First-principles data

At the DFT (r2SCAN) level, the Fe-Co compound Fe₅Co₂ [Fmmm] (biaxially strained by +2.4% in the (001) plane) shows a density of states N(E) averaged over approximately E_F ± 0.2 eV of 0.424 states/eV per atom, a DOS spin polarization near E_F of -40.88 % and a largest single-site spin moment (m_max) of 2.722 Bohr magnetons. At the DFT (r2SCAN) level, ZrVSiN [R3m] shows a density of states N(E) averaged over approximately E_F ± 0.2 eV of 0.533 states/eV per atom and an average Fermi velocity of 3.176 10⁵ m/s. According to DFT (r2SCAN), NiAs-type chromium(II) telluride (under biaxial strain of -3% in the (0001) plane, other dimensions fixed) has a density of states N(E) averaged over approximately E_F ± 0.2 eV of 0.527 states/eV per atom, an average Fermi velocity of 4.296 10⁵ m/s, a DOS spin polarization near E_F of 39.22 % and a largest single-site spin moment (m_max) of 3.606 Bohr magnetons. When unstrained CrTe (NiAs type, P63/mmc) is measured, the ordered moment is 2.45 μB (for Cr). According to WC, NiPt [R-3m] has a density of states N(E) averaged over approximately E_F ± 0.2 eV of 1.488 states/eV per atom, an average Fermi velocity of 3.329 10⁵ m/s, a DOS spin polarization near E_F of -60.76 % and a largest single-site spin moment (m_max) of 0.756 Bohr magnetons. As measured, Ni0.5Pt0.5 (alloy, Fm-3m) has an ordered moment of 0.28 μB (for Ni, magnetic diffuse neutron scattering). According to DFT-LDA, CuSnAl₂S₅ (copper tin aluminum sulfide) [P3m1] (P = 4 GPa) has a density of states N(E) averaged over approximately E_F ± 0.2 eV of 0.325 states/eV per atom. According to DFT (PBE), a sheet of VSe2 has a density of states N(E) averaged over approximately E_F ± 0.2 eV of 0.476 states/eV per atom, a DOS spin polarization near E_F of -9.78 %, an average in-plane Young's modulus of the sheet of 65.33 N/m and a largest single-site spin moment (m_max) of 0.729 Bohr magnetons. At the DFT (PBE) level, hexagonal Ni₂In (P = 4 GPa) (remark: doubtful: the average over energy may be far from the value at the Fermi level itself, and can even change the other way) shows a density of states N(E) averaged over approximately E_F ± 0.2 eV of 0.638 states/eV per atom. According to DFT (PBE), B2 ScAl [Pm-3m] (+3% biaxial strain in the (111) plane) has a density of states N(E) averaged over approximately E_F ± 0.2 eV of 0.480 states/eV per atom, an average Fermi velocity of 4.502 10⁵ m/s, a strain energy of 20.61 meV atom⁻¹ and an average in-plane stress (tensile positive) of 5.437 GPa. At the DFT (r2SCAN) level, Li3Ag3Sn2 [R3m] (-1% uniaxial strain along [1-100]) shows a density of states N(E) averaged over approximately E_F ± 0.2 eV of 0.243 states/eV per atom, a strain energy of -0.348 meV atom⁻¹ and an axial stress under uniaxial loading (tensile positive) of -0.114 GPa. At the DFT-LDA level, Nb₂WGe₆ (niobium tungsten germanide) [C222] shows a density of states N(E) averaged over approximately E_F ± 0.2 eV of 0.316 states/eV per atom. At the TPSS level, CrFeB₄ (chromium iron boride) [P6̄m2] shows a density of states N(E) averaged over approximately E_F ± 0.2 eV of 0.469 states/eV per atom. At the DFT (PBE) level, Be₂Ge (beryllium germanide) [Fm3̄m] (under biaxial strain of +2.25% in the (110) plane, other dimensions fixed) shows a density of states N(E) averaged over approximately E_F ± 0.2 eV of 0.107 states/eV per atom, a strain energy of 8.988 meV atom⁻¹ and an average in-plane stress (tensile positive) of 4.760 GPa. At the rev-vdW-DF2 level, PtSnWTe₆ (platinum tin tungsten telluride) [P3m1] shows a density of states N(E) averaged over approximately E_F ± 0.2 eV of 0.620 states/eV per atom. At the MS2 level, Ir₂Ni₂GeSi₃ [Pm] shows a density of states N(E) averaged over approximately E_F ± 0.2 eV of 0.222 states/eV per atom. At the DFT (PBE) level, MnCoNiAl [P4mm] (+0.75% shear strain between [110] and [001]) shows a density of states N(E) averaged over approximately E_F ± 0.2 eV of 0.482 states/eV per atom, a DOS spin polarization near E_F of 31.72 % and a largest single-site spin moment (m_max) of 3.089 Bohr magnetons. According to DFT (PBE), the Ir-Cu-Al compound Ir₂Cu₃Al₃ [P6̄m2] (P = 6 GPa) has a density of states N(E) averaged over approximately E_F ± 0.2 eV of 0.403 states/eV per atom.